GGA-PBEsol predicts that monoclinic ordered Si0.5Ge2.5N4 [Pm, #6] (-3% biaxial strain in the (010) plane) has a computed smallest direct gap of 2.962 eV.
GGA-PBEsol gives rhombohedral CdHgAsI [R3m, #160] (remark: doubtful: it includes the strain energy of another functional's geometry) a formation energy of -0.2 eV per atom.
GGA-PBE gives monoclinic SnGe2Si3N8 [Pm, #6] (+2.4% biaxial strain in the (010) plane, other dimensions held) (remark: without LO-TO splitting) a highest zone-center phonon frequency of 960 cm⁻¹.
PBE+U gives orthorhombic SrCrOF4 [Fdd2, #43] a lattice constant a of 8.096 Å, a lattice constant b of 26.33 Å and a lattice constant c of 7.272 Å.
AM05 gives GeSi5 [C2/m] a computed smallest direct gap of 0.756 eV.
HSE06@PBE predicts that trigonal ordered Ga0.5Al0.5N [P3m1, #156] (-0.5% uniaxial strain along [1-100]) has a computed band gap of 4.2 eV.
GGA-PBE predicts that orthorhombic TiRu3Al6 [Amm2, #38] has a density of states within about 0.2 eV of the Fermi level of 0.419 states/eV per atom.
GGA-PBEsol gives RuIrGeSi [P21] a computed band gap of 0.0 eV.
HSE03 gives brannerite-type ThTi2O6 a computed band gap of 4.4 eV.
GGA-PBE gives tetragonal ScInAl2N4 [P-42m, #111] a formation energy of -1.0 eV per atom.
GGA-PBE predicts that orthorhombic Hf2ZrC3 [Cmcm, #63] (-1.6% biaxial strain in the (001) plane) has a lattice constant a of 4.597 Å, a lattice constant b of 13.79 Å, a lattice constant c of 4.704 Å, a density of 10.78 g/cm³, a mean distance to the nearest neighbour of 2.294 Å and a shortest distance from C to its first shell of neighbours of 2.290 Å.
PET-OMat-S (machine-learned potential) gives monoclinic ordered Ta1.5Nb0.5O5 [Pm, #6] (+1.5% uniaxial strain along [001]) an energy relative to the unstrained cell of 2.157 meV/atom and a uniaxial stress, positive in tension of 3.238 GPa.
GGA-PBEsol gives orthorhombic CrFePtNi [Pmm2, #25] (+1.5% biaxial strain in the (100) plane) a density of states within about 0.4 eV of the Fermi level of 0.982 states/eV per atom, a largest spin moment on one atom of 2.530 μB, an energy relative to the unstrained cell of 7.886 meV/atom and a mean in-plane stress, positive in tension of 6.757 GPa.
GGA-PBEsol predicts that rhombohedral ZnHgSeTe [R3m, #160] has a volume of 28 Å³ per atom.
MACE-MPA-0 (machine-learned potential) gives hexagonal IrCoGe [P63/mmc, #194] a formation energy of -0.1 eV per atom.
GGA-PBEsol predicts that rhombohedral Ge5Sn [R32, #155] has a formation energy of 0.2 eV per atom.
GGA-PBEsol predicts that orthorhombic AgCu2Sn [Pmm2, #25] has a lattice constant a of 4.420 Å, a lattice constant b of 5.596 Å, a lattice constant c of 4.978 Å, a density of 9.541 g/cm³ and a mean distance to the nearest neighbour of 2.721 Å.
WC gives orthorhombic Pt2Ge3 [Pnma, #62] a computed band gap of 0.0 eV.
r2SCAN+rVV10 gives monoclinic TiTaRu2 [P2/m, #10] a density of states within about 0.2 eV of the Fermi level of 0.747 states/eV per atom and a mean Fermi velocity of 5.231 10⁵ m/s.
MACE-MPA-0 (machine-learned potential) predicts that trigonal Cu2InAlO4 [P-3m1, #164] (-1% uniaxial strain along [0001]) has a volume of 12 Å³ per atom.
GGA-PBE predicts that KBiZr2O6 [P4/mmm] (remark: doubtful: it includes the strain energy of another functional's geometry) has a formation energy of -2.5 eV per atom.
Experimentally, unstrained MgSiO3 (R-3) has a volume of 8.75 Å³/atom (diffraction). r2SCAN+rVV10 predicts that akimotoite (MgSiO3) [R-3, #148] (-1% uniaxial strain along [0001]) has a volume of 9 Å³ per atom.
In experiments on unstrained SiC (2H, P63mc), the refractive index is 2.6686 (at 500 nm). In experiments on unstrained SiC (P63mc), the electronic permittivity is 6.51 (in the basal plane, long-wavelength limit of Cauchy fit to measured indices). GGA-PBEsol gives 2H-SiC [P63mc] (-2.25% uniaxial strain along [11-20], other dimensions held) a lowest optical phonon at the zone centre (negative if imaginary) of 250.5 cm⁻¹, a mean electronic relative permittivity of 7.119 and a long-wavelength refractive index (mean over directions) of 2.668.
GGA-PBEsol gives rhombohedral ordered Ge1.5Si1.5N4 [R-3m, #166] (+2.4% uniaxial strain along [1-100]) a lattice constant a of 5.748 Å, a lattice constant c of 13.80 Å, a density of 5.304 g/cm³, a mean distance to the nearest neighbour of 1.845 Å, a shortest distance from N to its first shell of neighbours of 1.777 Å and a longest distance from N to its first shell of neighbours of 2.014 Å.
GGA-PBEsol predicts that monoclinic MgZn6O7 [C2/m, #12] has a mean electron effective mass of 0.20 electron masses.
vdW-DF2 gives orthorhombic Ca2Hf2SiCl5 [Immm, #71] a formation energy of -1.8 eV per atom.
Experimentally, unstrained BiCuSeO (ZrSiCuAs type, P4/nmm) has a band gap of 0.82 eV. HSE gives tetragonal BiCuSeO [P4/nmm, #129] (-3% biaxial strain in the (110) plane, other dimensions held) a computed band gap of 1.4 eV.
r2SCAN+rVV10 gives tetragonal Fe2Co3Ag3 [P4mm, #99] (+1.5% uniaxial strain along [001], other dimensions held) a density of states within about 0.2 eV of the Fermi level of 0.633 states/eV per atom and a largest spin moment on one atom of 3.139 μB.
MACE-MPA-0+D3(BJ) (machine-learned potential) predicts that tetragonal ordered Cd0.5Hg0.5I2 [P-4m2, #115] (-2.25% biaxial strain in the (001) plane) has a volume of 39 Å³ per atom.
LDA predicts that monoclinic Ba4TiSnO8 [C2/m, #12] (remark: doubtful) has a mean electron effective mass of 2.13 electron masses.
Experimentally, unstrained Na2PdC2 (P-3m1) has a smallest direct gap of 2.09 eV (powder, diffuse reflectance). HSE06@PBE gives trigonal Na2PdC2 [P-3m1, #164] (+2% biaxial strain in the (0001) plane, other dimensions held) a computed band gap of 1.6 eV.
GGA-PBE predicts that orthorhombic WS3 [Imma, #74] (remark: doubtful: it includes the strain energy of another functional's geometry) has a formation energy of -0.2 eV per atom.